Computed values

delafossite ScCuO2 in R-3m, -2.4% uniaxial strain along [1-100]
functional: SevenNet-0 (machine-learned potential)
cell volume per atom: 12.9 Å³/atom
experimental value: unstrained ScCuO2 (R-3m): volume 12.75 Å³/atom (diffraction)